formula  symmetry  system  theory  remark  result  observed
Mg3CdZr4Zn4  I4mm  -  SOGGA11  -  volume 20.6 Å^3/atom  -
orthorhombic ordered Sr0.5Ca0.5HfO3  Pmc21, orthorhombic  -  r2SCAN  -  lowest Γ-point phonon frequency excluding acoustic modes (imaginary reported as negative) 87.77 cm^-1; mean high-frequency relative permittivity 4.085; directionally averaged long-wavelength refractive index 2.021  -
cubic MgHfRhGa  F-43m, cubic  -  HSE06  -  calculated band gap 0.00 eV  -
tetragonal PbTe3  P4/mmm, tetragonal  -  PET-OMAD-S (machine-learned potential)  -  volume 32.2 Å^3/atom  -
hexagonal boron nitride  P-6m2, hexagonal  -  LDA  -  volume 8.6 Å^3/atom  BN (F-43m): volume 5.91 Å³/atom (diffraction)
rhombohedral In6NP4As  R3, rhombohedral  -2% equibiaxial strain in (0001)  SevenNet-l3i5+D3(BJ) (machine-learned potential)  without LO-TO splitting  maximum zone-center phonon frequency (no LO-TO splitting) 388 cm^-1  -
zinc-blende GaN  F-43m  -  PET-OMat-S (machine-learned potential)  -  average lattice thermal conductivity at room temperature 186.5 W/m-K; direction-averaged lattice contribution to the thermal conductivity at room temperature with every element isotopically pure 265.9 W/m-K  GaN (wurtzite, P63mc): thermal conductivity 2.2 W/(cm K), or 220 W/(m K) (300 K)
tetragonal PdNi2Al  P4/mmm, tetragonal  under uniaxial strain of -1% in the [001] direction  WC  -  net spin moment 0.11 μ_B/atom  -
rhombohedral Ba2SrMn2O8  R-3m, rhombohedral  -1.5% equibiaxial strain in (0001)  MACE-MPA-0 (machine-learned potential)  -  lowest Γ-point phonon frequency excluding acoustic modes (imaginary reported as negative) -83.93 cm^-1  -
monoclinic indium pyrosilicate  C2/m, monoclinic  -  PBEsol  without LO-TO splitting  maximum zone-center phonon frequency (no LO-TO splitting) 1131 cm^-1  highest zone-centre phonon 1175 cm⁻¹ (infrared spectroscopy)
hexagonal ditantalum silicide  P63/mmc, hexagonal  -  vdW-DF3-opt2  -  volume 16.2 Å^3/atom  -
tetragonal Ti4Pt4In2BiSb  I-4, tetragonal  under uniaxial strain of +1.5% in the [110] direction  PBEsol  -  energy difference ΔE with respect to the unstrained lattice 2.022 meV atom⁻¹; uniaxial stress σ (positive in tension) 2.204 GPa  -
monoclinic ordered Ba0.25Sr0.75CaSn  Pm, monoclinic  -  PET-MAD-S 1.6 (machine-learned potential)  -  bulk elastic modulus 30 GPa  -
monoclinic CVMo  P2/m, monoclinic  -  HSE06  -  volume 11.4 Å^3/atom  -
cubic Cu3In  Pm-3m, cubic  keeping the Cu3Al lattice  OFR2  -  average DOS within approximately ±0.2 eV of the Fermi level 0.259 states/eV per atom; mean Fermi velocity ⟨vF⟩ 12.13 10⁵ m/s  -
cubic ordered Ge0.5Si2.5N4  F-43m, cubic  -  r2SCAN  -  lattice parameter a 7.807 Å; D_calc 4.538 g/cm3; ⟨dNN⟩ 1.831 Å; shortest Ge–X distance (X in the first shell) 1.845 Å; d_max from Ge to its first coordination shell 1.845 Å  -
orthorhombic WZr3C4  Amm2, orthorhombic  -  PET-OMAD-S (machine-learned potential)  -  formation energy -0.11 eV per atom  -
BaPb2Te3  P-3m1  -  HSE06  -  calculated direct band gap 1.773 eV  -
trigonal TaNbSi3C5  P3m1, trigonal  at 3 GPa  LDA  -  volume 11.4 Å^3/atom  -
tetragonal LaCuRhGe2  I-4m2, tetragonal  -  optB88-vdW  -  average DOS within approximately ±0.2 eV of the Fermi level 0.712 states/eV per atom  -
monoclinic WNb  P21/m, monoclinic  keeping the TaNb lattice  PBEsol  -  electron-phonon coupling parameter 0.324; electron mean free path λ (300 K) 11.22 nm  -
hexagonal ScHfO2  P63/mmc, hexagonal  -  OFR2  -  average DOS within approximately ±0.2 eV of the Fermi level 0.409 states/eV per atom  -
LaY2Cu3O6  C2/m  -  PBEsol  -  mean high-frequency relative permittivity 5.040; directionally averaged long-wavelength refractive index 2.245  -
CsCl-type MnPd  -  +1.2% equibiaxial strain in (001)  PBEsol+DMFT  not the ground state  largest paramagnetic-state d-shell local moment at long times 3.973 Bohr magnetons; maximum short-time (τ = 0) d-shell moment 4.050 Bohr magnetons  -